Computed values

As measured, bulk Cu3Sn (Cmcm) has a band gap of 0 eV (metallic, no gap).
Task: estimate the r²SCAN+SOC result for epsilon-Cu$_{3}$Sn(001) surface (Pmmn, no. 59) (9.6 Å film).
Answer: calculated band gap 0.00 eV

Q: What does DFT (r2SCAN) give for TlZnCl$_{3}$(001) surface (C2/m, no. 12) (19.4 Å film)?
A: The surface energy is 0.08 J/m².

Q: What does DFT (r2SCAN) give for a free-standing 2D crystal of ordered NiSe$_{0.5}$S$_{1.5}$ (P$\bar{3}$m1, no. 164) (1 layer)?
A: The electron affinity is 5.25 eV.

Q: What does SCAN+rVV10 give for a neutral Al vacancy (next to 3 Ni and 3 Pd) in Zr2Pd3NiAl2 (P3m1) (32-atom cell)?
A: The density of states within about 0.4 eV of the Fermi level is 0.544 states/eV per atom.

Q: What does DFT (r2SCAN) give for Pb$_{4}$SnSTe$_{4}$ (Cm, no. 8) (remark: doubtful)?
A: The hole mass (harmonic mean over directions) is 0.096 m_e.

Task: estimate the r²SCAN+rVV10 result for SrAgO$_{2}$ (P4/mmm, no. 123).
Answer: density of states within about 0.4 eV of the Fermi level 0.153 states/eV per atom

Q: What does vdW-DF-cx give for La incorporated on the Ca sublattice in Ca$_{2}$TeF$_{2}$ (I4/mmm, no. 139) (1 in 10)?
A: The net spin moment of the cell is 1 μB and the largest spin moment on one atom is 0.265 μB.

Task: estimate the vdW-DF2 result for TiTa$_{5}$W$_{6}$(001) surface (Immm, no. 71) (13.6 Å film).
Answer: work function 4.45 eV

Q: What does DFT (PBEsol) give for vanadium incorporated on the Ti sublattice in TiNi$_{7}$ (Fm$\bar{3}$m, no. 225) (1 in 4)?
A: The density of states within about 0.4 eV of the Fermi level is 1.313 states/eV per atom, the spin polarisation near the Fermi level is -25.08 %, the net spin moment of the cell is 7.332 μB and the largest spin moment on one atom is 0.543 μB.

Task: estimate the DFT (r2SCAN) result for the (110) surface of Zr3Pd2In (P4/mmm) (8.9 Å film).
Answer: surface energy 1.41 J/m²

Task: estimate the hybrid DFT (HSE06) result for Rb$_{4}$IrO$_{4}$ (I4/m, no. 87) (remark: not the ground state).
Answer: volume 21.6 Å³ per atom

Task: estimate the mBEEF result for S incorporated on the N sublattice (next to 3 Ta and 3 Ti) in Ti$_{3}$TaAl$_{2}$N$_{2}$ (P3m1, no. 156) (1 in 8) (remark: doubtful: it includes the strain energy of another functional's geometry).
Answer: substitution energy 3.21 eV

Q: What does optPBE-vdW give for ordered Cd$_{0.8}$Zn$_{0.2}$Se$_{0.4}$Te$_{0.6}$(11$\bar{2}$0) surface (R3m, no. 160) (8.8 Å film)?
A: The electron affinity is 4.27 eV.

Q: What does DFT (LDA) give for ordered ScZrSe$_{1.5}$S$_{1.5}$ (Pm, no. 6) (remark: doubtful: it includes the strain energy of another functional's geometry)?
A: The formation energy is -1.74 eV per atom.

Q: What does DFT (PBEsol) give for Zr substituting for Cu in chalcopyrite CuInS2 (I-42d) (1 in 8)?
A: The net spin moment of the cell is 0.926 μB and the largest spin moment on one atom is 0.325 μB.

Task: estimate the DFT (r2SCAN) result for a sheet of SnGeIn4Te8 (C2/m) (1 layer).
Answer: work function 5.19 eV

Task: estimate the PBEsol+DMFT result for As incorporated on the Ga sublattice in D019 Fe$_{3}$Ga (1 in 6).
Answer: largest lasting moment of a d shell in the paramagnet 1.698 μB and largest instantaneous moment of a d shell 2.303 μB

When FePd3 (Pm-3m) is measured, the ordered moment is 2.73 μB (Cu3Au type, for Fe, 300 K, neutron diffraction and magnetization).
Task: estimate the DFT (r2SCAN) result for L12 FePd$_{3}$ (Pm$\bar{3}$m, no. 221).
Answer: density of states within about 0.4 eV of the Fermi level 0.705 states/eV per atom, spin polarisation near the Fermi level -46.14 %, largest spin moment on one atom 3.578 μB and orbital moment of the most magnetic element 0.056 μB

Task: estimate the HSE12s result for CaHfN$_{2}$(10$\bar{1}$0) surface (R$\bar{3}$m, no. 166) (9.4 Å film) (remark: doubtful: it includes the strain energy of another functional's geometry).
Answer: surface energy 3.50 J/m²

Q: What does DFT (PBEsol) give for the (010) surface of TaNi4Ga (C2/m) (7.8 Å film)?
A: The work function is 4.71 eV.

Q: What does DFT (r2SCAN) give for Pt$_{6}$Ag$_{3}$AuCu$_{4}$ (P1, no. 1)?
A: The volume is 14.8 Å³ per atom.

Task: estimate the DFT (r2SCAN) result for a neutral Ag vacancy in LaAg3Zn2 (P6/mmm) (36-atom cell).
Answer: mean outward shift of the defect site's first shell of neighbours -0.057 Å and largest shift of a host atom 0.064 Å

Measurements on undoped AgAlTe2 (chalcopyrite, I-42d) find a band gap of 2.2 eV.
Q: What does hybrid DFT (HSE06) give for Hf incorporated on the Al sublattice in chalcopyrite AgAlTe$_{2}$ (1 in 10)?
A: The calculated widest gap near the Fermi level is 1.223 eV, the calculated gap between filled and empty levels is 0.846 eV, the net spin moment of the cell is 1 μB and the largest spin moment on one atom is 0.572 μB.

Task: estimate the DFT (r2SCAN) result for Cs$_{4}$RhO$_{4}$(100) surface (I4/m, no. 87) (12.9 Å film) (remark: not the ground state).
Answer: electron affinity 0.99 eV

Q: What does DFT (r2SCAN) give for Mn3Re3Cd2Ge4 (Cmmm)?
A: The longitudinal speed of sound in a polycrystal is 4.787 km/s, the transverse speed of sound in a polycrystal is 2.584 km/s and the elastic Debye temperature is 329.7 K.

Q: What does AM05 give for Hf$_{4}$NbMoC$_{4}$N$_{2}$ (C2, no. 5)?
A: The density of states within about 0.4 eV of the Fermi level is 0.364 states/eV per atom.

Measurements on ZrO2 (P21/c) find a formation enthalpy of -1101 kJ/mol (at 298.15 K).
Q: What does hybrid DFT (HSE06) give for ZrO$_{2}$ (Pca2$_{1}$, no. 29)?
A: The formation energy is -3.58 eV per atom.

Task: estimate the DFT (r2SCAN) result for LiO$_{3}$(100) surface (Imm2, no. 44) (5.4 Å film).
Answer: electron affinity 4.87 eV

Q: What does DFT (r2SCAN) give for Tl$_{4}$InBr$_{5}$(110) surface (I4/m, no. 87) (7.3 Å film)?
A: The ionization energy is 5.09 eV.

Q: What does DFT (PBEsol) give for a neutral B interstitial in VRuMo$_{2}$O$_{10}$ (P4, no. 75) (28-atom cell)?
A: The largest shift of a host atom is 1.458 Å.

Task: estimate the hybrid DFT (HSE06) result for K$_{3}$NbO$_{2}$S$_{2}$(110) surface (Fmm2, no. 42) (6.9 Å film).
Answer: electron affinity 1.92 eV

Q: What does DFT (PBEsol) give for Cd incorporated on the Bi sublattice (site 1 of 3) in pavonite (AgBi$_{3}$S$_{5}$) (1 in 18) (remark: doubtful)?
A: The substitution energy is -0.06 eV.